formula; space group; case; functional; calculated band gap [eV]; observed
Hf3Mo3CN5; P2/m; -; DFT (PBEsol); 0.00; -
In2GaAl2Sb5; Cm; -; HSE06@PBE; 1.00; -
Na3As-type rubidium arsenide; P6_3/mmc; +2% equibiaxial strain in (0001); PBE+D4; 0.00; -
cubic rubidium hexaiodoplatinate; -; -; DFT (PBE); 0.51; optical gap = 1.33 eV (powder)
W2MoSi6; C222; under +4.5% shear between [100] and [001]; mBJ; 0.00; -
Sr2TiN2I2; I4/mmm; at 10 GPa; DFT (PBEsol); 0.29; -
CuGaAsCl; I212121; -1.6% biaxial strain in the (100) plane; hybrid DFT (HSE06); 1.29; -
alpha-gallium phosphate; -; +1.2% equibiaxial strain in (0001); DFT (PBE); 4.88; unstrained GaPO4 (P3121): band gap = 7.1 eV
CrNbCN; R3m; -; DFT (PBE); 0.00; -
Al2AsSb; P-4m2; ordered, space group P-4m2; hybrid DFT (HSE06); 1.39; -
Cs4P2S5; Cm; -; hybrid DFT (HSE06); 2.99; -
Zr2InC MAX phase; -; -; r2SCAN+rVV10; 0.00; -
Ti4AlN3; P63/mmc; +1.5% uniaxial strain along [0001]; DFT (PBEsol); 0.00; unstrained Ti4AlN3 (P63/mmc): band gap = 0 eV (a metal, no gap)
Au3AsS3; R3c; -; HSE06@PBE; 1.98; -
HfTi7Si8; Pm; -3% equibiaxial strain in (001); DFT (PBEsol); 0.00; -
MgCd5S6; P31m; +3% uniaxial strain parallel to [0001]; hybrid DFT (HSE06); 2.24; -
Na2CuScF6; Fm-3m; -; r2SCANh; 1.26; -
Pb2SnTiO6; Fm-3m; at 1.5 GPa; DFT (r2SCAN); 3.13; -
Re4Se5Te3; P3m1; -; DFT-LDA; 0.00; -
Sn3SeTe2; P-3m1; at 8 GPa; DFT (PBEsol); 0.00; -
SnSi3C2Ge2; Pm; at 20 GPa; DFT (PBEsol); 0.00; -
germanium nitride; I-43d; -; revTPSS; 1.63; -
MgZnSe2; Cm; -; PBE0@PBE; 3.55; -
CdZnS2; P3m1; -; HSE06@PBE; 2.29; -